Simulation summary

We ran HSE06+D3(BJ) on C14H8CuN6O2 (P-1) (pressure: 3 GPa) and found that its theoretical Eg is 2.4 eV. We ran DFT-PBEsol on ZnSnO3 (R32) (at the lattice parameters of ZnPbO3) and found that its theoretical Eg is 0.8 eV. Measurements on unstrained ZnSnO3 (R-3) find an optical gap of 3.7 eV (at an unstated temperature, by optical absorption). When Na2TlSbO4 (I-42m) is calculated with BLYP, the theoretical Eg is 2.6 eV. When Ag5Pd3Al (Imm2) (under biaxial strain of -2.4% in the (010) plane) is calculated with OFR2, the theoretical Eg is 0.0 eV.